{"compound": "Ge2SnTe4", "space_group": "No. 12", "method": "MS-B86bl", "N(E) within ~0.2 eV of EF [states/eV per atom]": 0.403}
{"compound": "L12 FePd3", "space_group": "Pm-3m", "system": "at 7.5 GPa", "method": "DFT (r2SCAN)", "N(E) within ~0.2 eV of EF [states/eV per atom]": 0.535, "near-EF spin polarization [%]": -49.86, "largest local magnetic moment (spin contribution) [μ_B]": 3.543, "experiment": "FePd3 (Pm-3m) at ambient pressure: ordered moment 3 μB (for Fe, neutron diffraction)"}
{"compound": "Sr2Zn3Al5", "space_group": "No. 115", "system": "-1.5% biaxial strain parallel to (110)", "method": "hybrid DFT (HSE06)", "remark": "doubtful", "N(E) within ~0.2 eV of EF [states/eV per atom]": 0.300}
{"compound": "Pt2AgCu3", "space_group": "P4/mmm", "method": "AM05", "N(E) within ~0.2 eV of EF [states/eV per atom]": 0.529}
{"compound": "Cr5Al", "space_group": "No. 12", "method": "DFT (PBEsol)", "N(E) within ~0.2 eV of EF [states/eV per atom]": 0.688, "shear modulus (VRH average) [GPa]": 116.3, "Young's modulus E in the Hill approximation [GPa]": 300.2, "isotropic Poisson ratio (VRH)": 0.291, "polycrystalline longitudinal elastic wave velocity vl [km s⁻¹]": 7.587, "polycrystalline transverse sound velocity [km s⁻¹]": 4.122}
{"compound": "cubic SrRuO3", "method": "WC", "N(E) within ~0.2 eV of EF [states/eV per atom]": 0.541, "near-EF spin polarization [%]": 6.34, "largest local magnetic moment (spin contribution) [μ_B]": 1.017, "experiment": "SrRuO3 (perovskite, Pnma): ordered moment 1.4 μB (for Ru, neutron diffraction)"}
{"compound": "Ti6O", "space_group": "No. 162", "system": "ε_[0001] = -1%, uniaxial", "method": "hybrid DFT (HSE06)", "N(E) within ~0.2 eV of EF [states/eV per atom]": 0.453}
{"compound": "CuNiSn", "space_group": "No. 189", "system": "at the lattice parameters of PdNiSn", "method": "DFT (PBEsol)", "N(E) within ~0.2 eV of EF [states/eV per atom]": 0.536}
{"compound": "LaAg2Zn", "space_group": "C2/c", "method": "AM05", "N(E) within ~0.2 eV of EF [states/eV per atom]": 0.492}
{"compound": "MoRhNiAg", "space_group": "No. 99", "method": "DFT (r2SCAN)", "N(E) within ~0.2 eV of EF [states/eV per atom]": 1.181, "mean Fermi velocity ⟨vF⟩ [10⁵ m/s]": 2.822}
{"compound": "WReS2Se2", "space_group": "No. 187", "method": "r²SCAN+D3(BJ)", "N(E) within ~0.2 eV of EF [states/eV per atom]": 0.368}
{"compound": "MoPt3", "space_group": "No. 221", "system": "+1.5% biaxial strain parallel to (001)", "method": "DFT (PBEsol)", "N(E) within ~0.2 eV of EF [states/eV per atom]": 1.105, "near-EF spin polarization [%]": 19.56, "largest local magnetic moment (spin contribution) [μ_B]": 1.253, "E_strained − E_unstrained [meV atom⁻¹]": 6.816, "mean in-plane stress σ∥ (positive = tensile) [GPa]": 4.924}